DFT results

At the PBEsol level, orthorhombic BaSrHf2O6 (Cmmm, orthorhombic) (+1.5% [100] uniaxial strain) shows a first-shell Ba bond distance (max.) of 3.110 Å and a mean lateral strain ε_lat of -0.258 %.

At the PBE level, tetragonal Sr2TiNbO6 (P4/mmm, tetragonal) shows a volume per atom of 12.8 A^3/atom.

At the PBE level, alpha-Al2O3 (R-3c) (remark: without LO-TO splitting) shows a maximum zone-center phonon frequency (no LO-TO splitting) of 720 cm⁻¹. When it is measured, the highest zone-centre phonon is 751 cm⁻¹ (corundum, ceramic, Raman backscattering).

According to PBEsol, orthorhombic RbKAl2H8 (Cmmm, orthorhombic) has a ρ_calc of 2.181 g/cm^3, an avg. NN distance rNN of 1.897 Å, a lattice parameter along the a axis of 7.103 Å, a b-axis lattice constant of 7.132 Å, a lattice parameter c of 5.608 Å and a mean first-shell distance at the H site of 1.758 Å.